First-principles data

Task: estimate the r2SCAN result for Cs2ZnF4 (I4/mmm).
Answer: calculated band gap 5.41 eV

Q: What does HSE06 give for CuGeI3 (P3m1)?
A: The calculated band gap is 1.49 eV.

Task: estimate the HSE06 result for SbO(AsO4) (P212121).
Answer: calculated band gap 4.09 eV

Q: What does r2SCAN give for Hf5Ir2Pt9 (C2/m)?
A: The calculated band gap is 0.00 eV.

Task: estimate the r2SCAN+rVV10 result for strontium zirconium trioxide (Pnma).
Answer: calculated band gap 3.84 eV

Q: What does r2SCAN give for Na16W5Mo3O32 (Cmm2)?
A: The calculated band gap is 4.96 eV.

Task: estimate the DD-r2SCANH with spin-orbit coupling result for scheelite-type calcium molybdenum oxide (I41/a).
Answer: calculated band gap 6.08 eV
Measurements on it find a band gap of 3.87 eV (powder, optical band gap).

Q: What does HSE06 give for Rb2CaHf11N16 (P2/m)?
A: The calculated band gap is 0.75 eV.

Task: estimate the HSE06 result for NaYNH (P4/mmm).
Answer: calculated band gap 2.01 eV

Task: estimate the HSE06 result for potassium dihydrogen orthovanadate (Fdd2).
Answer: calculated band gap 5.59 eV

Task: estimate the HSE06 result for Ba2SmInTe5 (Cmc21) (remark: 4f levels left out).
Answer: calculated band gap 1.35 eV

Q: What does HSE06 give for ordered In0.25Ga0.75N (Pmn21)?
A: The calculated band gap is 2.35 eV.
Experimentally, In0.25Ga0.75N (alloy, P63mc) has a band gap of 2.55 eV (film, 105 nm, 295 K, optical transmission).

Q: What does r2SCAN give for MgAl6Si3C6O4 (C2)?
A: The calculated band gap is 1.84 eV.

Task: estimate the HSE06 result for RbNdO2 (R-3m) (remark: 4f levels left out).
Answer: calculated band gap 4.84 eV

Q: What does DD-r2SCANH with spin-orbit coupling give for RbSc(HPO3)2 (P-3m1)?
A: The calculated band gap is 9.03 eV.

Q: What does HSE06 give for ZnAc2O4 (Cmce)?
A: The calculated band gap is 2.75 eV.

Task: estimate the HSE06 result for LaTaON2 (Fmmm).
Answer: calculated band gap 1.65 eV
When LaTaON2 (monoclinic perovskite, C2/m) is measured, the band gap is 1.95 eV (powder, UV-vis diffuse reflectance).

Task: estimate the HSE06 result for Nb3ICl6 (I4/mmm).
Answer: calculated band gap 1.04 eV

Task: estimate the HSE06 result for ecandrewsite (zinc metatitanate).
Answer: calculated band gap 4.86 eV
Experiment gives it a band gap of 3.1 eV.

Task: estimate the r2SCAN result for SmCdSn (Pnma) (remark: 4f levels left out).
Answer: calculated band gap 0.00 eV

Q: What does r2SCAN give for lead sulphite (P21/m)?
A: The calculated band gap is 3.75 eV.

Q: What does DD-r2SCANH with spin-orbit coupling give for CaYSi4N7 (P63)?
A: The calculated band gap is 5.19 eV.

Task: estimate the HSE06 result for BaCu4S3 (Cmcm).
Answer: calculated band gap 0.89 eV

Task: estimate the HSE06 result for K2BaSnTe4 (I-42m).
Answer: calculated band gap 1.56 eV